Calculated properties

DFT (r2SCAN) run on orthorhombic LiLaRu2O6 (space group Imm2) finished: crystal density = 6.467 g/cc, mean nearest-neighbour distance = 2.032 angstrom, lattice constant a = 5.493 angstrom, length of lattice vector b = 7.604 angstrom, lattice parameter c = 5.459 angstrom, average nearest-neighbor distance at the 5-coordinate Li site = 2.227 angstrom
PBE+D3(BJ) run on tetragonal AgF2 (space group P4_2/mnm) finished: crystal density = 5.388 g/cc, mean nearest-neighbour distance = 2.071 angstrom, lattice constant a = 5.023 angstrom, lattice parameter c = 3.563 angstrom, minimum Ag–neighbor distance d_min = 2.071 angstrom [observed: AgF2 (orthorhombic, Pbca): density 5.942 g/cm³]
DFT (PBE) run on Sr2ZrGeO6 (space group C2/m) finished: crystal density = 5.670 g/cc, mean nearest-neighbour distance = 2.082 angstrom, lattice constant a = 9.773 angstrom, length of lattice vector b = 5.646 angstrom, lattice parameter c = 5.663 angstrom, conventional-cell β = 125.3 °
DFT (PBEsol) run on Si (space group Pm-3m) finished: crystal density = 2.946 g/cc, mean nearest-neighbour distance = 2.511 angstrom, lattice constant a = 2.511 angstrom, average nearest-neighbor distance at the 6-coordinate Si site = 2.511 angstrom [observed: Si (Fd-3m): density 2.3 g/cm³ (298 K, rounded value)]
DFT (LDA) run on orthorhombic AuCoSn2 (space group Imm2) finished: crystal density = 11.01 g/cc, mean nearest-neighbour distance = 2.576 angstrom, lattice constant a = 4.022 angstrom, length of lattice vector b = 10.49 angstrom, lattice parameter c = 7.054 angstrom, average nearest-neighbor distance at the 8-coordinate Co site = 2.605 angstrom
DFT (PBEsol) run on trigonal Nb7CrN8 (space group P-3m1) finished: crystal density = 8.206 g/cc, mean nearest-neighbour distance = 2.171 angstrom, lattice constant a = 5.766 angstrom, lattice parameter c = 5.723 angstrom, average nearest-neighbor distance at the 6-coordinate Nb site = 2.203 angstrom
DFT (PBEsol) run on GaAlS3 (space group Cm) finished: crystal density = 3.413 g/cc, mean nearest-neighbour distance = 2.294 angstrom, lattice constant a = 15.29 angstrom, length of lattice vector b = 3.612 angstrom, lattice parameter c = 6.977 angstrom, conventional-cell β = 103.0 °
DFT (PBEsol) run on MoAs (space group I41md) finished: crystal density = 8.925 g/cc, mean nearest-neighbour distance = 2.536 angstrom, lattice constant a = 3.327 angstrom, lattice parameter c = 11.49 angstrom, average nearest-neighbor distance at the 6-coordinate Mo site = 2.539 angstrom
rev-vdW-DF2 run on orthorhombic ordered Al0.375Ga0.625N (space group Pmm2) finished: crystal density = 4.282 g/cc, mean nearest-neighbour distance = 1.836 angstrom, lattice constant a = 3.193 angstrom, length of lattice vector b = 5.954 angstrom, lattice parameter c = 11.05 angstrom, average nearest-neighbor distance at the 3-coordinate Ga site = 1.857 angstrom
DFT (r2SCAN) run on monoclinic ordered Cd0.5Zn0.5O (space group Cm), input geometry with Cm symmetry, configuration 2 finished: crystal density = 6.221 g/cc, mean nearest-neighbour distance = 2.029 angstrom, lattice constant a = 12.40 angstrom, length of lattice vector b = 3.406 angstrom, lattice parameter c = 6.001 angstrom, conventional-cell β = 117.9 °
DFT (PBEsol) run on cubic GeTiO3 finished: crystal density = 4.942 g/cc, mean nearest-neighbour distance = 2.079 angstrom, lattice constant a = 3.840 angstrom, average nearest-neighbor distance at the 12-coordinate Ge site = 2.715 angstrom
DFT (PBEsol) run on rhombohedral Hf3Si3N8 (space group R3) finished: crystal density = 7.518 g/cc, mean nearest-neighbour distance = 1.805 angstrom, lattice constant a = 9.154 angstrom, lattice parameter c = 6.682 angstrom, average nearest-neighbor distance at the 4-coordinate Hf site = 2.088 angstrom
DFT (PBEsol) run on trigonal GaInAl2O6 (space group P-3m1) finished: crystal density = 5.415 g/cc, mean nearest-neighbour distance = 1.915 angstrom, lattice constant a = 3.163 angstrom, lattice parameter c = 11.84 angstrom, average nearest-neighbor distance at the 6-coordinate Ga site = 2.063 angstrom
DFT (r2SCAN) run on cubic Ir3Ge7 (space group Im-3m), +0.5% axial strain in the [001] direction finished: crystal density = 10.89 g/cc, mean nearest-neighbour distance = 2.541 angstrom, minimum first-shell coordination distance d_min of Ge = 2.497 angstrom, largest Ge–ligand distance in the first coordination shell = 2.596 angstrom, mean transverse strain ε_trans = -0.127 %
DFT (PBE) run on tetragonal Fe5B2Ge (space group I4/mcm) finished: crystal density = 7.537 g/cc, mean nearest-neighbour distance = 2.120 angstrom, lattice constant a = 5.574 angstrom, lattice parameter c = 10.59 angstrom, average nearest-neighbor distance at the 10-coordinate Ge site = 2.468 angstrom
rVV10 run on monoclinic TiIrSe4 (space group P2/m) finished: crystal density = 7.070 g/cc, mean nearest-neighbour distance = 2.558 angstrom, lattice constant a = 5.928 angstrom, length of lattice vector b = 3.682 angstrom, lattice parameter c = 5.987 angstrom, conventional-cell β = 92.04 °
DFT (PBEsol) run on SnWSe5 (space group I4mm) finished: crystal density = 3.674 g/cc, mean nearest-neighbour distance = 2.451 angstrom, lattice constant a = 6.288 angstrom, lattice parameter c = 15.94 angstrom, average nearest-neighbor distance at the 2-coordinate Se site = 2.661 angstrom
DFT (PBEsol) run on rhombohedral NiPd (space group R-3m) finished: crystal density = 10.80 g/cc, mean nearest-neighbour distance = 2.498 angstrom, lattice constant a = 2.643 angstrom, lattice parameter c = 25.16 angstrom, average nearest-neighbor distance at the 12-coordinate Pd site = 2.668 angstrom
DFT (PBEsol) run on monoclinic ordered Hf0.25Zr0.75S2 (space group Pm) finished: crystal density = 4.998 g/cc, mean nearest-neighbour distance = 2.548 angstrom, lattice constant a = 6.499 angstrom, length of lattice vector b = 3.744 angstrom, lattice parameter c = 9.676 angstrom, conventional-cell β = 90.03 °
DFT (PBEsol) run on sulvanite-type Cu3TaS4 (space group P-43m) finished: crystal density = 5.177 g/cc, mean nearest-neighbour distance = 2.316 angstrom, lattice constant a = 5.432 angstrom, average nearest-neighbor distance at the 4-coordinate Ta site = 2.304 angstrom [observed: a = 5.519 Å (powder, X-ray diffraction)]
PBE+D3(BJ) run on trigonal In2Te3 (space group P3m1) finished: crystal density = 5.573 g/cc, mean nearest-neighbour distance = 2.811 angstrom, lattice constant a = 4.442 angstrom, lattice parameter c = 10.68 angstrom, minimum In–neighbor distance d_min = 2.675 angstrom [observed: In2Te3 (β, sphalerite, F-43m): density 5.73 g/cm³]
DFT (PBEsol) run on tetragonal BaHf3O6 (space group P4/mmm) finished: crystal density = 9.453 g/cc, mean nearest-neighbour distance = 2.175 angstrom, lattice constant a = 4.085 angstrom, lattice parameter c = 8.093 angstrom, average Hf-site bond length (first coordination sphere) = 2.405 angstrom
DFT (PBEsol) run on ZrNb3O8 (space group Pmm2) finished: crystal density = 3.699 g/cc, mean nearest-neighbour distance = 1.934 angstrom, lattice constant a = 4.086 angstrom, length of lattice vector b = 6.583 angstrom, lattice parameter c = 8.311 angstrom, average nearest-neighbor distance at the 5-coordinate Nb site = 1.982 angstrom
DFT (PBEsol) run on hexagonal LuPO4 (space group P6_222) finished: crystal density = 5.483 g/cc, mean nearest-neighbour distance = 1.659 angstrom, lattice constant a = 6.763 angstrom, lattice parameter c = 6.191 angstrom, average nearest-neighbor distance at the 8-coordinate Lu site = 2.353 angstrom [observed: LuPO4 (I41/amd): density 6.5 g/cm³ (single crystal, Ce-activated)]
DFT (LDA) run on ScAlN2 (space group R-3m) finished: crystal density = 4.348 g/cc, mean nearest-neighbour distance = 2.096 angstrom
DFT (PBEsol) run on B1 LaS finished: crystal density = 5.809 g/cc, mean nearest-neighbour distance = 2.902 angstrom, lattice constant a = 5.804 angstrom, average nearest-neighbor distance at the 6-coordinate S site = 2.902 angstrom [observed: density 5.75 g/cm³ (cubic), a = 5.854 Å]
DFT (PBE) run on cubic SrTiO3 (space group Pm-3m) finished: crystal density = 4.977 g/cc, mean nearest-neighbour distance = 2.134 angstrom, lattice constant a = 3.941 angstrom, minimum Ti–neighbor distance d_min = 1.971 angstrom [observed: density 5.12 g/cm³ (tausonite, cubic perovskite), a = 3.905 Å (cubic perovskite, bulk)]
DFT (PBEsol) run on tetragonal Na2Ge2Cl3Br3 (space group P-4m2) finished: crystal density = 3.067 g/cc, mean nearest-neighbour distance = 2.817 angstrom, lattice constant a = 5.257 angstrom, lattice parameter c = 10.53 angstrom, average nearest-neighbor distance at the 12-coordinate Na site = 3.720 angstrom
DFT (PBE) run on simple cubic Sn finished: crystal density = 6.718 g/cc, mean nearest-neighbour distance = 3.084 angstrom, lattice constant a = 3.084 angstrom, average nearest-neighbor distance at the 6-coordinate Sn site = 3.084 angstrom [observed: Sn (phase not stated): density 7.3 g/cm³ (293 K, higher of two allotrope values)]
DFT (PBEsol) run on tetragonal YAlN2 (space group P-4m2) finished: crystal density = 4.309 g/cc, mean nearest-neighbour distance = 2.025 angstrom, lattice constant a = 3.405 angstrom, lattice parameter c = 4.783 angstrom, average nearest-neighbor distance at the 4-coordinate Al site = 1.962 angstrom
DFT (PBEsol) run on tetragonal Co (space group I4/mmm) finished: crystal density = 9.275 g/cc, mean nearest-neighbour distance = 2.397 angstrom, lattice constant a = 2.842 angstrom, lattice parameter c = 2.613 angstrom, average nearest-neighbor distance at the 10-coordinate Co site = 2.440 angstrom [observed: Co (bct (tetragonally distorted bcc), I4/mmm): a = 2.87, c = 2.792 Å (pseudomorphic strained film on Fe(001), up to 15 A thick, quantitative LEED); Co (α, hexagonal, P63/mmc): density 8.9 g/cm³]
DFT (PBEsol) run on InBP2 (space group P3m1) finished: crystal density = 4.396 g/cc, mean nearest-neighbour distance = 2.123 angstrom, lattice constant a = 3.601 angstrom, lattice parameter c = 6.309 angstrom, average nearest-neighbor distance at the 4-coordinate In site = 2.451 angstrom